PBEsol predicts that AlInCdO4 (R3m) (ε_[11-20] = +1%, uniaxial) has a mean atomic volume of 12.3 Å^3/atom.
vdW-DF-cx predicts that ZrVO4 (P-4m2) has a mean atomic volume of 10.2 Å^3/atom.
PBE+SOC gives Ti2BiKO6 (Fm-3m) (under 2 GPa) a mean atomic volume of 12.0 Å^3/atom.
PBE+U predicts that EuLi2SiO4 (P3121) has a mean atomic volume of 11.7 Å^3/atom.
PBE predicts that ordered Hg0.5Zn0.5PtF6 (P-1) has a mean atomic volume of 14.2 Å^3/atom.
PBEsol predicts that VNb3C2 (P3m1) has a mean atomic volume of 13.2 Å^3/atom.
PET-OMat-S (machine-learned potential) predicts that Heusler AlRu2Ta has a mean atomic volume of 14.8 Å^3/atom.
PBE+D3(BJ) gives Sb2PI (P3m1) (at 6 GPa) a mean atomic volume of 24.6 Å^3/atom.
vdW-DF-cx predicts that indium(II) telluride (R3m) (under 1.5 GPa) has a mean atomic volume of 33.7 Å^3/atom. As measured, InTe (Fm-3m) at ambient pressure has a volume of 29.22 Å³/atom (diffraction).
PBE+D3(BJ) predicts that ordered Sb2S0.5Te2.5 (Pm) has a mean atomic volume of 30.3 Å^3/atom.
PW91 gives γ-titanium monohydride (P42/mmc) a mean atomic volume of 10.0 Å^3/atom.
PBE gives MnLiF3 (R-3c) (remark: not the ground state) a mean atomic volume of 12.2 Å^3/atom.